Computed values

When SrPdGe$_3$ (space group I4mm, No. 107) is calculated with the RPA on formation and cohesion (on PBEsol's orbitals), the RPA atomization energy per atom is 3.75 eV/atom and the ACFDT-RPA formation energy is -0.54 eV/atom. We ran the RPA on formation and cohesion (on PBEsol's orbitals) on Pd$_2$AgSn (space group Fm$\bar{3}$m, No. 225) and found that its RPA atomization energy per atom is 3.67 eV/atom. When K$_2$NaAs (space group P6$_3$/mmc, No. 194) is calculated with the RPA on formation and cohesion (on PBEsol's orbitals), the RPA atomization energy per atom is 1.85 eV/atom and the ACFDT-RPA formation energy is -0.48 eV/atom. We ran the RPA on formation and cohesion (on PBEsol's orbitals) on TiCoB (space group P$\bar{6}$2m, No. 189) and found that its RPA atomization energy per atom is 5.41 eV/atom. We ran the RPA on formation and cohesion (on PBEsol's orbitals) on Ruddlesden-Popper Ba2ZrO4 (space group I4/mmm) and found that its RPA atomization energy per atom is 6.08 eV/atom. When Cr5B3 (space group I4/mcm) is calculated with the RPA on formation and cohesion (on PBEsol's orbitals), the RPA atomization energy per atom is 4.79 eV/atom and the ACFDT-RPA formation energy is -0.41 eV/atom. Measurements on it find a formation enthalpy of -248.9 kJ/mol (tetragonal, 298 K). When Ba$_3$In$_2$Sn$_2$ (space group Immm, No. 71) is calculated with the RPA on formation and cohesion (on PBEsol's orbitals), the RPA atomization energy per atom is 2.98 eV/atom. When orthorhombic perovskite SrZrO$_3$ (space group Pnma, No. 62) is calculated with the RPA on formation and cohesion (on PBEsol's orbitals), the RPA atomization energy per atom is 6.47 eV/atom. We ran the RPA on formation and cohesion (on PBEsol's orbitals) on orthorhombic BiLi2Rb (space group Pmmn) and found that its RPA atomization energy per atom is 2.14 eV/atom and its ACFDT-RPA formation energy is -0.59 eV/atom. We ran the RPA on formation and cohesion (on PBEsol's orbitals) on CsCl-type OsAl and found that its RPA atomization energy per atom is 6.00 eV/atom and its ACFDT-RPA formation energy is -0.35 eV/atom. In the lab, it shows a formation enthalpy of -77 kJ/mol (powder, direct synthesis calorimetry). When NaLi5B2N4 (space group P21) is calculated with the RPA on formation and cohesion (on PBEsol's orbitals), the RPA atomization energy per atom is 4.05 eV/atom and the ACFDT-RPA formation energy is -0.84 eV/atom. When Li$_2$AuGa (space group F$\bar{4}$3m, No. 216) is calculated with the RPA on formation and cohesion (on PBEsol's orbitals), the RPA atomization energy per atom is 2.69 eV/atom and the ACFDT-RPA formation energy is -0.49 eV/atom. We ran the RPA on formation and cohesion (on PBEsol's orbitals) on Y$_2$BiAs (space group R$\bar{3}$m, No. 166) and found that its RPA atomization energy per atom is 4.73 eV/atom. When KNa$_5$Bi$_2$ (space group R$\bar{3}$m, No. 166) is calculated with the RPA on formation and cohesion (on PBEsol's orbitals), the RPA atomization energy per atom is 1.84 eV/atom and the ACFDT-RPA formation energy is -0.48 eV/atom. We ran the RPA on formation and cohesion (on PBEsol's orbitals) on Ti$_2$Ga$_3$ (space group P4/m, No. 83) and found that its RPA atomization energy per atom is 3.83 eV/atom. We ran the RPA on formation and cohesion (on PBEsol's orbitals) on δ1-MoN and found that its RPA atomization energy per atom is 5.90 eV/atom and its ACFDT-RPA formation energy is -0.28 eV/atom. Measurements on MoN (phase not stated) find a formation enthalpy of -17 kcal/mol. We ran the RPA on formation and cohesion (on PBEsol's orbitals) on ScAlGe (space group Cmcm, No. 63) and found that its RPA atomization energy per atom is 4.12 eV/atom and its ACFDT-RPA formation energy is -0.62 eV/atom. When cubic K2TeBr6 (space group Fm-3m) is calculated with the RPA on formation and cohesion (on PBEsol's orbitals), the RPA atomization energy per atom is 2.21 eV/atom and the ACFDT-RPA formation energy is -1.11 eV/atom. When ZrMoSi (space group Pnma) is calculated with the RPA on formation and cohesion (on PBEsol's orbitals), the RPA atomization energy per atom is 6.32 eV/atom. When KNa(BH$_4$)$_2$ (space group R$\bar{3}$m, No. 166) is calculated with the RPA on formation and cohesion (on PBE's orbitals), the RPA atomization energy per atom is 3.04 eV/atom and the ACFDT-RPA formation energy is -0.41 eV/atom. We ran the RPA on formation and cohesion (on PBEsol's orbitals) on α2-Ti$_3$Al and found that its RPA atomization energy per atom is 4.36 eV/atom. When VAs$_2$ (space group C2/m, No. 12) is calculated with the RPA on formation and cohesion (on PBEsol's orbitals), the RPA atomization energy per atom is 4.03 eV/atom. We ran the RPA on formation and cohesion (on PBEsol's orbitals) on NaSnAs (space group P6$_3$mc, No. 186) and found that its RPA atomization energy per atom is 2.70 eV/atom. We ran the RPA on formation and cohesion (on PBEsol's orbitals) on ScTiB$_4$ (space group P6/mmm, No. 191) and found that its RPA atomization energy per atom is 5.96 eV/atom. We ran the RPA on formation and cohesion (on PBEsol's orbitals) on Ti$_2$GaAl (space group P4/mmm, No. 123) and found that its RPA atomization energy per atom is 4.10 eV/atom. We ran the RPA on formation and cohesion (on PBEsol's orbitals) on Heusler Rh$_2$CuSn and found that its RPA atomization energy per atom is 4.69 eV/atom. When LiPd$_2$Cu (space group P4/mmm, No. 123) is calculated with the RPA on formation and cohesion (on PBEsol's orbitals), the RPA atomization energy per atom is 3.24 eV/atom and the ACFDT-RPA formation energy is -0.30 eV/atom. We ran the RPA on formation and cohesion (on PBEsol's orbitals) on Sr$_2$ZnAs$_2$ (space group Ibam, No. 72) and found that its RPA atomization energy per atom is 3.02 eV/atom. When CsSnAs (space group C2/m, No. 12) is calculated with the RPA on formation and cohesion (on PBEsol's orbitals), the RPA atomization energy per atom is 2.66 eV/atom. When MoSi2-type Au$_2$Al is calculated with the RPA on formation and cohesion (on PBEsol's orbitals), the RPA atomization energy per atom is 3.56 eV/atom and the ACFDT-RPA formation energy is -0.34 eV/atom. Experimentally, Au2Al (γ) has a formation enthalpy of -104.7 kJ/mol.